Simulation summary

- CuZn2AlS4 (I-42m): DFT-PBEsol calculated energy gap 1.70 eV
- HfO2 (P42/nmc), -3% biaxial strain in the (110) plane: DFT-PBEsol (remark: without LO-TO splitting) top zone-centre optical mode 714 cm-1 [expt.: unstrained HfO2 (P21/c): highest zone-centre phonon = 773 cm⁻¹ (Raman scattering)]
- barium molybdate (Cmcm): BEEF-vdW calculated E<sub>g</sub> (direct) 4.053 eV [expt.: BaMoO4 (scheelite, I41/a): optical gap = 4.47 eV (powder, ball-milled 30 min at 850 rpm, crystallite size 27 nm, UV-Vis absorption)]
- Zn2SnS4 (I-4), on the lattice of Zn2SnSe4: RS-DDH calculated E<sub>g</sub> (direct) 2.524 eV
- Fe<sub>3</sub>Ge (Pm-3m): TPSS calculated energy gap 0.00 eV
- Cs<sub>2</sub>RhClBr<sub>5</sub> (I4mm): PET-OMat-S (machine-learned potential) elastic stiffness constant C<sub>44</sub> 5.87 GPa, isotropic Poisson ratio (VRH) 0.278, longitudinal sound velocity v<sub>l</sub> (polycrystalline) 1.922 km/s, speed of sound (shear waves, polycrystal) 1.065 km/s, Debye temperature from elastic constants 107.1 K
- In<sub>3</sub>Al<sub>2</sub>P<sub>2</sub>As<sub>3</sub> (R3m), +1% (0001) biaxial strain: EV93 calculated E<sub>g</sub> (direct) 0.978 eV
- YNbGe (P4/nmm): DFT-PBEsol mean atomic volume 20.6 Å3/atom
- LaYPtPd (Amm2): HSEsol mean atomic volume 23.1 Å3/atom
- silica (C2), -1.6% (010) biaxial strain: DFT-PBEsol (remark: without LO-TO splitting) top zone-centre optical mode 1196 cm-1 [expt.: unstrained SiO2 (P42/mnm): highest zone-centre phonon = 966.2 cm⁻¹ (Raman)]
- SrLaAuIn (F-43m): r2SCAN+SOC calculated energy gap 0.00 eV
- BaZnGa<sub>2</sub>Al (I-4m2), under uniaxial strain of -1% in the [001] direction: DFT-r2SCAN density of states within about 0.2 eV of the Fermi energy 0.332 states/eV per atom, elastic strain energy 0.490 meV/atom, uniaxial stress σ (positive in tension) -0.723 GPa
- BaSrSbF (P4/nmm): EV93 calculated E<sub>g</sub> (direct) 1.193 eV
- Ca<sub>2</sub>MgNBi (P4/mmm), in the Ca<sub>2</sub>MgNSb lattice: DFT-r2SCAN lowest zone-centre optic mode frequency (negative when imaginary) 84.58 cm-1
- FrRuCl2F4 (P-1): DFT-PBEsol (remark: not the ground state) mean atomic volume 22.4 Å3/atom
- ScInCaSe3 (Cmcm): DFT-r2SCAN mean atomic volume 27.2 Å3/atom
- cadmium tin arsenide (P-4m2): DFT-PBEsol lowest zone-centre optic mode frequency (negative when imaginary) 42.34 cm-1, directionally averaged lattice thermal conductivity κ<sub>L</sub> at 300 K 8.541 W/(m·K), basal-plane (⊥ c) lattice thermal conductivity at T = 300 K 9.022 W/(m·K), lattice thermal conductivity κ<sub>L</sub> along c at 300 K 7.579 W/(m·K), average κ<sub>L</sub> at 300 K (isotopically pure) 8.753 W/(m·K) [expt.: CdSnAs2 (I-42d): thermal conductivity = 6 W/(m K) (polycrystal, 98% dense, 295 K, less the electrons' part, steady state and laser flash), thermal conductivity = 4 W/(m K) (298 K); CdSnAs2 (chalcopyrite, I-42d): thermal conductivity = 4 W/(m K) (300 K)]
- La<sub>2</sub>AuCuGe<sub>2</sub> (P-6m2): PET-OMat-S (machine-learned potential) elastic stiffness constant C<sub>44</sub> 36.44 GPa, isotropic Poisson ratio (VRH) 0.287, longitudinal sound velocity v<sub>l</sub> (polycrystalline) 3.914 km/s, speed of sound (shear waves, polycrystal) 2.141 km/s, Debye temperature from elastic constants 249.2 K
- NiPtAg<sub>2</sub>O<sub>4</sub> (P2/m), under uniaxial strain of +3% in the [010] direction: DFT-r2SCAN elastic strain energy 7.553 meV/atom, uniaxial stress σ (positive in tension) 6.235 GPa
- ZrSSe (P3m1): HSE06+D3(BJ) calculated energy gap 1.33 eV [expt.: ZrSSe (P-3m1): band gap = 1.46 eV (single crystal, n-type, approximate)]
- Rh<sub>5</sub>Ni (P4/mmm), under uniaxial strain of -1% in the [001] direction: r2SCAN-L mean atomic volume 13.5 Å3/atom
- AlBP<sub>2</sub> (R3m), under 6 GPa pressure: optB88-vdW mean atomic volume 15.7 Å3/atom
- GeBiTe2Se (C2), -1% biaxial strain in the (001) plane: r2SCAN+rVV10 calculated energy gap 0.55 eV
- CsGaS2-mC16 (C2/c): DFT-PBEsol lowest zone-centre optic mode frequency (negative when imaginary) 30.35 cm-1, ε<sub>∞</sub> (isotropic average) 3.945, direction-averaged n(0) 1.986
- TaAu (P4/mmm): DFT (LDA) (remark: without LO-TO splitting) top zone-centre optical mode 157 cm-1
- Ti<sub>3</sub>RuCN<sub>3</sub> (Pmm2): DFT-HSE06 (remark: doubtful: it includes the strain energy of another functional's geometry) ΔE<sub>f</sub> -1.17 eV/atom
- antiperovskite Ca<sub>3</sub>SnO: DFT-r2SCAN (remark: without LO-TO splitting) top zone-centre optical mode 305 cm-1
- Ti<sub>4</sub>Pt<sub>4</sub>Ge<sub>3</sub>Si (Pmm2): DFT-r2SCAN cell parameter a 4.189 Å, unit-cell parameter b 8.383 Å, lattice parameter c 5.928 Å, density 9.712 g/cm^3, ⟨d<sub>NN</sub>⟩ 2.545 Å
- YLiSTe (R-3m): DFT-PBEsol elastic stiffness constant C<sub>13</sub> 34.19 GPa, elastic stiffness constant C<sub>33</sub> 74.43 GPa, elastic stiffness constant C<sub>44</sub> 26.93 GPa, isotropic Poisson ratio (VRH) 0.323, longitudinal sound velocity v<sub>l</sub> (polycrystalline) 4.162 km/s, speed of sound (shear waves, polycrystal) 2.127 km/s
- CdIn<sub>2</sub>SnO<sub>6</sub> (R3), under uniaxial strain of +3% in the [1-100] direction: DFT-r2SCAN total (electronic + ionic) dielectric constant 12.6
- Ga<sub>2</sub>AlP<sub>3</sub> (Pmm2): DFT-PBEsol mean atomic volume 20.2 Å3/atom
- ZrTiSi (Fmmm): r2SCAN+SOC density of states within about 0.2 eV of the Fermi energy 0.585 states/eV per atom